According to GGA-PBE, hexagonal yttrium indium oxide (P63cm) has a formation energy of -2.6 eV/atom.
As measured, PdS (P42/m) has a volume of 17.08 Å³/atom (diffraction). At the OFR2 level, vysotskite (PdS) (P42/m) shows a volume of 17 Å³/atom.
When AuSn4 (Ccce) is measured, a = 6.516 Å (298 K, Bond X-ray diffractometry, on the paper's own axes). According to GGA-PBEsol, η-AuSn4 (Ccce) has a lattice constant a of 6.525 Å, a lattice constant b of 11.712 Å and a lattice constant c of 6.509 Å.
According to BEEF-vdW, monoclinic KYbW has a lattice constant a of 10.915 Å, a lattice constant b of 10.458 Å, a lattice constant c of 7.741 Å and a cell angle β of 131.37 degrees.
Experiment gives Mn2SiO4 (Pnma) a = 10.596, b = 6.257, c = 4.902 Å (diffraction, on the paper's own axes). According to SCAN, tephroite (manganese(II) orthosilicate) has a lattice constant a of 10.500 Å, a lattice constant b of 6.239 Å and a lattice constant c of 4.880 Å.
In experiments on Ge1 In2 Li2 Se6 (Cc), the volume is 25.68 Å³/atom (296 K, diffraction). At the revPBE+D3 level, Ge1 In2 Li2 Se6 (Cc) shows a volume of 24 Å³/atom.
According to LDA, filled skutterudite EuRu4Sb12 has a volume of 23 Å³/atom.
At the AM05 level, D03 Fe3Ga (Fm-3m) shows an isotropic shear modulus of 81.3 GPa, an isotropic Young's modulus of 216 GPa, an isotropic Poisson's ratio of 0.327, an elastic constant C11 of 246 GPa, an elastic constant C12 of 188 GPa and an elastic constant C13 of 188 GPa.
According to B3LYP, In3 Lu5 (P63/mcm) has a lattice constant a of 8.905 Å and a lattice constant c of 6.518 Å.
According to r2SCAN+D4, Au2 Y1 (I4/mmm) has a volume of 21 Å³/atom.
As measured, Co2FeGe (Fm-3m) has a saturation moment per atom of 1.427 μB (polycrystal, 1.8 K, VSM). At the rev-vdW-DF2 level, Heusler Co2FeGe (Fm-3m) shows a net magnetic moment of 1.4 μB/atom.
At the LAK level, MoB-type tungsten monoboride shows an elastic constant C33 of 593 GPa, an elastic constant C44 of 228 GPa and an elastic constant C66 of 250 GPa.
As measured, MgCr2O4 (Fd-3m) has a volume of 10.33 Å³/atom (diffraction). At the rVV10 level, MgCr2O4 (Fd-3m) shows a volume of 11 Å³/atom.
Experimentally, Lu2O3 (Ia-3) has a bulk modulus of 139 GPa (293 K). At the r2SCAN+D3 level, lutetium(III) oxide (Lu2O3) (Ia-3) shows a bulk modulus of 166 GPa.
At the HSE06+D3 level, C14 NbMn2 shows a spin moment of Nb of 0.15 μB and a spin moment of Mn of 3.82 μB.
Experiment gives AlSb (F-43m) a refractive index of 3.2 (optical region). At the r2SCAN with spin-orbit coupling, by independent particles and with the shift to HSE06's gap, at long wavelengths level, zincblende aluminum antimonide (using the r2SCAN-rVV10 relaxed structure) shows a refractive index of 3.15 and a birefringence of 0.000.